Simulation summary

With r²SCAN+rVV10, we obtain for Be₁₃Se₁₅ in Cm, #8 a formation energy per atom of -0.83 eV/atom.

With r²SCAN+D4, we obtain for LiPt₄Te₄ in P3̄m1, #164 a shear modulus G of 25 GPa and a Young's modulus E of 66 GPa.

Calculations on Rb₂CoTe₃O₁₂ in R3̄m, #166 with r²SCAN+U yield a bulk modulus B0 of 124 GPa.

Calculations on CoZn₃Ga in R3̄m, #166 with DFT (r2SCAN) yield a magnetization M of 0.00 μ_B/atom.

With r²SCAN+rVV10, we obtain for SrCa₂SnTe₄ in I4/mmm, #139 a bulk modulus B0 of 41 GPa.

Calculations on Hf₅Cd₂B₈ in P3̄m1, #164 with DFT (r2SCAN) yield a formation energy per atom of -0.86 eV/atom.

With DFT (PBEsol), we obtain for NiAu₂Tl₃Bi₃ in P6̄2m, #189 a formation energy per atom of -0.01 eV/atom.

Calculations on AuHg2 in P63/mmc with r²SCAN+rVV10 yield a crystallographic density Dx of 15.78 g/cm³, an energy of cohesion of 1.68 eV/atom and a N(EF) of 0.29 per eV per atom.

With DFT (r2SCAN), we obtain for rutile MgF2 in P42/mnm an atomic volume of 10.8 A^3/atom. When it is measured, the volume is 10.87 Å³/atom (diffraction).

Calculations on Mn₂FeRh₄Sn in Pmmn, #59 with DFT (r2SCAN) yield an atomic volume of 14.6 A^3/atom.

With DFT (r2SCAN), we obtain for a (101̄7)-oriented surface of Cr₂GeC in R3̄m, #166 a surface energy of 1.57 J/m^2.

With DFT (r2SCAN), we obtain for MnPt₅ in Cmmm, #65 a crystallographic density Dx of 18.89 g/cm³, an energy relative to competing phases of -4 meV/atom, an energy of cohesion of 5.63 eV/atom and a N(EF) of 0.77 per eV per atom.

Calculations on BiTiRuO₆ in P312, #149 with hybrid DFT (HSE06) yield a theoretical band-gap energy of 1.46 eV.

With band alignment in G0W0 (on r²SCAN's bands), we obtain for a (0 0 1)-oriented surface of matlockite-type PbIF (against: water) an IP (G0W0) of 7.68 eV, an electron affinity from one-shot GW of 4.25 eV, a G0W0 driving force for photocatalytic hydrogen evolution at pH 7 of -0.22 eV, a G0W0 driving force for oxygen evolution at pH 7 of 2.42 eV and a limiting driving force for water splitting at pH 7 on the most stable surface (G0W0) of -0.22 eV.

Calculations on PtSnGe in R3̄m, #166 with DFT (r2SCAN) yield a shear modulus G of 19 GPa and a Young's modulus E of 53 GPa.

Calculations on a (0001)-oriented surface of Hf₃Cd₄B₄ in R3̄m, #166 with RPBE (remark: on (0001), nearest to Cd) yield an activation barrier Ea for dissociating gaseous H₂ on the surface, calculated with the RPBE functional of 1.80 eV and a RPBE transition-state energy for H₂ dissociation of 1.80 eV.

Calculations on a (1 1 0)-oriented surface of NiGaSi in F4̄3m, #216 (no spin) with DFT (r2SCAN) yield a surface energy of 1.50 J/m^2.

With DFT (r2SCAN), we obtain for VCoPt2 in I4/mmm a bulk modulus B0 of 229 GPa.

Calculations on alpha2-Ti₃Al with DFT (PBEsol) yield an atomic volume of 16.1 A^3/atom. Experiment gives it a volume of 16.72 Å³/atom (300 K, diffraction).

Calculations on GaAl(BO₃)₂ in P2/c, #13 with DFT (r2SCAN) yield a magnetization M of 0.00 μ_B/atom.

Calculations on the (001) surface of V2F9 in P21/c with HSE06, as a correction to r²SCAN+rVV10 yield a HSE06 depth of the valence band maximum below the vacuum level of 10.64 eV and a HSE06 electron affinity of the most stable surface of 6.61 eV.

With r²SCAN+rVV10, we obtain for AlTi₂Se₄ in Pm, #6 a formation energy per atom of -1.19 eV/atom.

With r²SCAN+rVV10, we obtain for Hg₄GeS₆ in Cc, #9 a shear modulus G of 18 GPa and a Young's modulus E of 48 GPa.

Calculations on LaHfTi₂Ta₃N₁₀ in Amm2, #38 with DFT (r2SCAN) yield an atomic volume of 12.5 A^3/atom.